(110) calcium metavanadate surface [#12], 6.8 Å film
functional: PBEsol
VBM depth below vacuum: 7.52 eV

(11-20) B2NP surface [#156], 4.3 Å film
functional: optB88-vdW
VBM depth below vacuum: 5.69 eV

(11-20) layered hexagonal aluminium nitride surface, 8.3 Å film
functional: r2SCAN+D3(BJ)
VBM depth below vacuum: 4.89 eV
experimental value: AlN (P63mc): ionisation energy = 9.5 eV (air-exposed epitaxial film, unchanged after sputter and anneal, synchrotron ARUPS)

delafossite CuInO2 [R-3m], (11-20) surface, 6.7 Å film
functional: HSE06+D3(BJ)
VBM depth below vacuum: 5.40 eV

aurous bromide, I-on-Br substitution in a sheet, 1 in 18
functional: PBEsol
remark: doubtful
VBM depth below vacuum: 5.23 eV

GeSiO4 [C2221], (110) surface, 10.0 Å film
functional: PW91
VBM depth below vacuum: 7.86 eV

(10-10) 2H-gallium monophosphide surface, 10.1 Å film
functional: PBE+D3(BJ)
VBM depth below vacuum: 5.25 eV
experimental value: GaP (F-43m): ionisation energy = 5.86 eV

BaS2 [Cmcm], (001) surface, 9.0 Å film
functional: PBEsol
VBM depth below vacuum: 3.63 eV

(110) cubic boron monoarsenide surface, 20.4 Å film
functional: PBE+rVV10L
VBM depth below vacuum: 5.10 eV

HfSnSe2S2, two-dimensional crystal
functional: LAK
VBM depth below vacuum: 6.54 eV

(110) chalcopyrite CGSe surface, 3.9 Å film
functional: PBEsol
VBM depth below vacuum: 5.61 eV

SnSb2Te4 [#166], two-dimensional crystal, 1 layer
functional: r2SCAN
VBM depth below vacuum: 5.03 eV

(110) cadmium(II) telluride surface, 9.3 Å film
functional: PW91
VBM depth below vacuum: 5.33 eV
experimental value: ionisation energy = 5.8 eV ((110) face)

stishovite (silicon(IV) oxide), (001) slab, 5.4 Å film
functional: HSE06@PBE
VBM depth below vacuum: 9.27 eV
experimental value: SiO2 (amorphous): ionisation energy = 9.4 eV

(11-20) Al2CS surface [#160], 6.9 Å film
functional: PBEsol
VBM depth below vacuum: 4.90 eV

(10-10) K2ClBr surface [#166], 5.1 Å film
functional: LDA
VBM depth below vacuum: 5.66 eV

(100) hafnium titanate surface [#12], 5.1 Å film
functional: PBEsol
VBM depth below vacuum: 5.98 eV

(110) silicon(IV) selenide surface [#122], 8.5 Å film
functional: LDA
VBM depth below vacuum: 6.35 eV

(0001) trigonal tellurium surface [#152], 6.0 Å film
functional: PBE+D3(BJ)
VBM depth below vacuum: 5.32 eV
experimental value: Te (P3121): ionisation energy = 4.9 eV (photoemission threshold)

(100) In5P4As surface [#44], 6.4 Å film
functional: r2SCAN
VBM depth below vacuum: 5.37 eV

(110) zinc monoselenide surface, 15.9 Å film
functional: PBEsol
VBM depth below vacuum: 5.65 eV
experimental value: ionisation energy = 6.82 eV ((110) face)

(100) NaLiGa2Te4 surface [#82], 16.9 Å film
functional: HSE06@PBE
VBM depth below vacuum: 5.81 eV

SnGe4SeTe4 [R3m], (11-20) surface, 8.4 Å film
functional: PBEsol
VBM depth below vacuum: 4.63 eV

Mg2H2O3 [P-3m1], sheet, 2 layers
functional: HSE06@PBE
VBM depth below vacuum: 5.12 eV

(001) WTiO4 surface [#14], 9.9 Å film
functional: optB88-vdW
VBM depth below vacuum: 5.28 eV

Ga3Te2Se [#8], two-dimensional crystal, 2 layers
functional: r2SCAN+rVV10
VBM depth below vacuum: 5.28 eV

(11-20) Al2NP surface [#156], 8.6 Å film
functional: PBEsol
VBM depth below vacuum: 5.05 eV

2H epsilon-gallium monoselenide, two-dimensional crystal, 1 layer
functional: PBE+D3(BJ)
VBM depth below vacuum: 5.83 eV
experimental value: GaSe (P-6m2): ionisation energy = 5.4 eV (ultraviolet photoemission in ultrahigh vacuum)

(010) InAlGa2P4 surface [#8], 4.0 Å film
functional: PBE+D3(BJ)
VBM depth below vacuum: 5.78 eV

(010) hafnium zirconate surface [#7], 15.9 Å film
functional: PBE0@PBE
VBM depth below vacuum: 8.86 eV

gallium monotelluride, two-dimensional crystal
functional: PBE+D3(BJ)
VBM depth below vacuum: 5.31 eV

monoclinic Y2O3 [C2/m], (100) surface, 11.3 Å film
functional: PBEsol
VBM depth below vacuum: 5.20 eV